## Li2Si (R-3m)
DFT-r2SCAN results
volume: 16.8 Å³/atom

## 1T-Sc2CCl2 (P-3m1)
rev-vdW-DF2 results
formation energy from the elements: -1.73 eV atom⁻¹

## ZrTeS (P-3m1)
phonons alone in PBEsol, at 300 K results
electron mean free path at room temperature: 4.8 nm

## InNbO4 (P2/c)
DFT-HSE06 results
computed band gap: 4.84 eV

## sodium trithiocarbonate (Na2CS3) (C2/c)
r2SCAN+rVV10 results
density: 1.68 g/cc
E_hull (compound itself excluded from the hull): 194 meV atom⁻¹
cohesive energy (E_coh): 3.70 eV atom⁻¹

## Ge3Si2H2I2 (P-3m1)
r2SCAN+D4 results
formation energy from the elements: -0.05 eV atom⁻¹

## Ba(SCN)2 (C2/c)
DFT-r2SCAN results
high-frequency dielectric constant: 3.14
lowest optical phonon frequency ω_opt(Γ): 27 cm-1
highest optical phonon frequency for q → 0 including the nonanalytic term: 2130 cm-1

## LaRu6Pd2Ga8 (I4/mmm)
PBEsol, Reuss's bound at 300 K results
Reuss-averaged bulk modulus at room temperature (PBEsol): 161.1 GPa

## BaCd2As2 (I4/mmm)
r2SCAN, averaged at 300 K results
average hole effective mass: 0.18 m_e

## BaIr2B2 (I4/mmm)
r2SCAN+rVV10 results
density: 10.29 g/cc
E_hull (compound itself excluded from the hull): 16 meV atom⁻¹
cohesive energy (E_coh): 6.54 eV atom⁻¹
D(EF): 0.226 per eV per atom

## NaScCl4 (P2/m)
HSE06+D3 results
volume: 23.8 Å³/atom
measured: NaScCl4 (Pbcn): volume = 25.52 Å³/atom (diffraction)

## KSr2Rh (P-3m1)
DFT-r2SCAN results
volume: 45.7 Å³/atom

## CoO2H (Pnnm), no spin
r2SCAN+U results
formation energy from the elements: -1.17 eV atom⁻¹

## LiMgPdSb (F-43m)
DFT-r2SCAN results
density: 6.06 g/cc
cohesive energy (E_coh): 2.97 eV atom⁻¹
D(EF): 0.305 per eV per atom

## OsSi (Pm-3m)
DFT-PBEsol results
lowest principal resistivity ρ_min at room temperature (phonon scattering only): 4.23 μΩ cm
ρ_max/ρ_min over crystal directions: 1.00
Ziman resistivity ρe-ph at T = 77 K: 0.68 μΩ cm
temperature coefficient of the phonon-limited resistivity at room temperature: 0.37 % per K
Drude relaxation time at room temperature: 30.1 fs
unscreened plasma energy ħω_p calculated with the PBEsol functional: 6.20 eV

## Sb2AsS2 (C2/m)
r2SCAN+rVV10 results
electron band mass: 0.22 m_e

## γ′-TiCo3
DFT-PBE results
formation energy from the elements: -0.26 eV atom⁻¹

## NaSn2As2 (R-3m)
DFT-r2SCAN results
formation energy from the elements: -0.31 eV atom⁻¹

## lead iodide (PbI2) (Fd-3m)
r2SCAN+rVV10 results
indirect exciton binding energy including ionic screening: 0.0838 eV
lowest exciton binding energy including phonon screening: 0.0838 eV
radius of the lowest-energy exciton including ionic screening: 8.9 Å
upper phonon energy cutoff capturing nine-tenths of the lattice contribution to screening: 15 meV
fraction of the lowest exciton's binding energy lost to lattice screening: 47 %

## Zr2Nb5 (I4/mmm)
isotropic Eliashberg theory in PBEsol results
isotropic Migdal–Eliashberg critical temperature: 14.5 K

## YThSbTe (P4/mmm)
DFT-r2SCAN results
density: 7.63 g/cc
E_hull (compound itself excluded from the hull): 47 meV atom⁻¹
cohesive energy (E_coh): 5.02 eV atom⁻¹
D(EF): 0.70 per eV per atom

## HfTaTc (I4mm)
linear response in PBEsol results
λ: 0.29

## ZrAlSi (Cmcm)
DFT-r2SCAN results
net spin moment: 0.00 Bohr magnetons per atom

## RbRh2P2 (I4/mmm)
DFT-r2SCAN results
density: 5.57 g/cc
E_hull (compound itself excluded from the hull): -107 meV atom⁻¹
cohesive energy (E_coh): 4.53 eV atom⁻¹
D(EF): 0.27 per eV per atom

## CsTiOF3 (P31m)
r2SCAN+rVV10 results
formation energy from the elements: -3.48 eV atom⁻¹

## Zn3AlPS3 (R3m)
DFT-r2SCAN results
volume: 19.8 Å³/atom

## NaLiMoO4 (Imma)
DFT-PBEsol results
volume: 12.1 Å³/atom

## Pb2Cl3F (P-4m2)
DFT-r2SCAN results
computed band gap: 4.13 eV

## Ti3InN (Pm-3m)
DFT-r2SCAN results
net spin moment: 0.00 Bohr magnetons per atom

## B2 lead telluride
r2SCAN+rVV10 results
net spin moment: 0.00 Bohr magnetons per atom

## RbAgCdS2 (P2_1/c), temperature: 300
r2SCAN+rVV10 results
lattice thermal conductivity along the most conductive direction at room temperature (BTE, r2SCAN): 0.62 W/(m K)
directionally averaged lattice thermal conductivity κl at room temperature for a monoisotopic composition (Peierls–Boltzmann equation, r2SCAN): 0.59 W/(m K)
four-phonon (4ph) share of scattering among the phonons responsible for heat transport at room temperature from the Peierls–Boltzmann equation in r2SCAN: 17 %
thermal-conductivity-weighted median phonon mean free path at room temperature from r2SCAN BTE calculations: 24.0 nm

## CaNiH3 (Pm-3m)
DFT-r2SCAN results
maximum zone-center phonon frequency without the nonanalytic correction: 1179 cm-1
lowest optic-mode frequency ω_opt,min: 197 cm-1
frequency of H vibrating in phase with its periodic images: 994 cm-1